compound & symmetry & system & theory & result & experimental value \\
\hline
monoclinic Cr2 I12 V3 & C2/m, no. 12 & transition: Curie & r2SCAN+rVV10 fit to orders & Curie-Weiss temperature by the fit to orders 125 K; magnon bandwidth by the fit to orders 48 meV; spin-wave stiffness by the fit to orders 22 meV Å² & - \\
monoclinic Cr3 K1 S5 & C2/m, no. 12 & transition: Curie & r2SCAN fit to orders & Curie-Weiss temperature by the fit to orders -34 K & - \\
trigonal Co1 Cs1 Fe1 O4 & P312, no. 149 & - & r2SCAN+U fit to orders & Curie-Weiss temperature by the fit to orders -2544 K; magnon speed by the fit to orders 67.1 km/s; mean-field Néel temperature by the fit to orders 2305 K & - \\
orthorhombic Co2 Ni2 O5 Zn1 & Immm, no. 71 & - & r2SCAN+U fit to orders & Curie-Weiss temperature by the fit to orders -198 K & - \\
orthorhombic ordered Cs0.5Na0.5NiF3 & Amm2, no. 38 & transition: Néel & r2SCAN+rVV10 fit to orders & Curie-Weiss temperature by the fit to orders -434 K; magnon bandwidth by the fit to orders 106 meV; magnon speed by the fit to orders 36.8 km/s & - \\
rhombohedral F6 Pd1 Pt1 & R-3, no. 148 & transition: Curie & r2SCAN fit to orders & Curie-Weiss temperature by the fit to orders 60 K; magnon bandwidth by the fit to orders 25 meV; spin-wave stiffness by the fit to orders 111 meV Å² & Curie-Weiss temperature 22 K (LiSbF6 type) \\
Fe3CrO6 & Cmc21 & transition: Curie & r2SCAN+U fit to orders & Curie-Weiss temperature by the fit to orders -1072 K & - \\
hexagonal Cl3 Co1 Cs1 & P6_3/mmc, no. 194 & - & r2SCAN+U+rVV10 fit to orders & Curie-Weiss temperature by the fit to orders -32 K & Curie-Weiss temperature -100 K \\
monoclinic F6 Mn1 Sn2 & P2_1/c, no. 14 & transition: Néel & r2SCAN+U fit to orders & Curie-Weiss temperature by the fit to orders -2 K & - \\
monoclinic Cr1 F5 Mn1 & C2/c, no. 15 & transition: Curie & r2SCAN+U fit to orders & Curie-Weiss temperature by the fit to orders 16 K & Cr1 F5 Mn1 (phase not stated): Curie-Weiss temperature -16 K (magnetic susceptibility) \\
orthorhombic B2 Mn2 Ni1 O6 & P2_12_12, no. 18 & transition: Néel & r2SCAN+U fit to orders & Curie-Weiss temperature by the fit to orders -60 K & - \\
orthorhombic ordered Na0.5Li0.5CrS2 & Imma, no. 74 & transition: Curie & r2SCAN fit to orders & Curie-Weiss temperature by the fit to orders 210 K; magnon bandwidth by the fit to orders 59 meV; spin-wave stiffness by the fit to orders 36 meV Å² & - \\
orthorhombic Cl2 F1 Ti1 & Immm, no. 71 & transition: Néel & r2SCAN+U fit to orders & Curie-Weiss temperature by the fit to orders -51 K; magnon bandwidth by the fit to orders 22 meV; magnon speed by the fit to orders 11.3 km/s & - \\
cubic Ba2 O6 Re1 Zr1 & Fm-3m, no. 225 & transition: Néel & r2SCAN fit to orders & Curie-Weiss temperature by the fit to orders -758 K & - \\
Ca2Mn2SnGe & P4mm & transition: Néel & r2SCAN+rVV10 fit to orders & Curie-Weiss temperature by the fit to orders -1138 K; magnon bandwidth by the fit to orders 127 meV & - \\
hexagonal Br2 Ni2 Se1 & P6_3/mmc, no. 194 & transition: Néel & r2SCAN+rVV10 fit to orders & Curie-Weiss temperature by the fit to orders -787 K; magnon bandwidth by the fit to orders 250 meV; magnon speed by the fit to orders 80.3 km/s & - \\
tetragonal Mn3 O4 & I4_1/amd, no. 141 & transition: Néel & r2SCAN fit to orders & Curie-Weiss temperature by the fit to orders -501 K & Curie-Weiss temperature -663 K (fitted between 500 and 600 K, from the magnetic susceptibility, on a polycrystal) \\
tetragonal Mn2 O6 Ti1 & P4_2/mnm, no. 136 & transition: Néel & r2SCAN+U fit to orders & Curie-Weiss temperature by the fit to orders -79 K & - \\
rhombohedral Co2 Cr1 Na1 S4 & R-3m, no. 166 & transition: Néel & r2SCAN fit to orders & Curie-Weiss temperature by the fit to orders -421 K & - \\
rhombohedral CrCl3 & - & transition: Curie & r2SCAN+rVV10 fit to orders & Curie-Weiss temperature by the fit to orders 50 K; magnon bandwidth by the fit to orders 16 meV; spin-wave stiffness by the fit to orders 14 meV Å² & highest magnon energy 8 meV (at 5 K, by inelastic neutron scattering, on a single crystal); CrCl3 (phase not stated): Curie-Weiss temperature 32.5 K (fit to data between 136 and 288 K, magnetic susceptibility) \\
trigonal Mg2 Mn1 O3 & P-3m1, no. 164 & transition: Néel & r2SCAN+U fit to orders & Curie-Weiss temperature by the fit to orders -274 K & - \\
rhombohedral Cr1 Li1 Se3 V1 & R-3, no. 148 & transition: Curie & r2SCAN+rVV10 fit to orders & Curie-Weiss temperature by the fit to orders -155 K & - \\
triclinic Co1 Cr1 F6 & P-1, no. 2 & transition: Curie & r2SCAN+U fit to orders & Curie-Weiss temperature by the fit to orders -322 K; magnon bandwidth by the fit to orders 54 meV; spin-wave stiffness by the fit to orders 531 meV Å² & - \\
orthorhombic F4 K1 Ni1 & Cmcm, no. 63 & transition: Néel & r2SCAN+U fit to orders & Curie-Weiss temperature by the fit to orders -76 K; magnon bandwidth by the fit to orders 186 meV; magnon speed by the fit to orders 55.8 km/s & - \\
LiMoF4 & I41md & transition: Néel & r2SCAN+U fit to orders & Curie-Weiss temperature by the fit to orders -3 K; magnon bandwidth by the fit to orders 1 meV; magnon speed by the fit to orders 0.2 km/s & - \\
monoclinic Cr2 F3 O1 & C2/c, no. 15 & transition: Curie & r2SCAN+U fit to orders & Curie-Weiss temperature by the fit to orders -59 K & - \\
ReBr2Cl2 & Fdd2 & transition: Néel & r2SCAN+rVV10 fit to orders & Curie-Weiss temperature by the fit to orders -258 K; magnon bandwidth by the fit to orders 21 meV & - \\
triclinic F3 Li1 Ni1 & P1, no. 1 & transition: Curie & r2SCAN+rVV10 fit to orders & Curie-Weiss temperature by the fit to orders -43 K & - \\
CsVCl3 & P63/mmc & transition: Néel & r2SCAN+rVV10 fit to orders & Curie-Weiss temperature by the fit to orders -778 K; magnon bandwidth by the fit to orders 113 meV; magnon speed by the fit to orders 50.4 km/s & - \\
monoclinic F7 Fe3 Hg2 O2 & C2/m, no. 12 & transition: Néel & r2SCAN+U fit to orders & Curie-Weiss temperature by the fit to orders -658 K & - \\
SrCaTc2O6 & Pmc21 & transition: Néel & r2SCAN fit to orders & Curie-Weiss temperature by the fit to orders -1319 K; magnon bandwidth by the fit to orders 207 meV; magnon speed by the fit to orders 72.2 km/s & - \\
rhombohedral Fe2 Ni1 O6 Tc1 & R32, no. 155 & transition: Curie & r2SCAN+U fit to orders & Curie-Weiss temperature by the fit to orders -976 K & - \\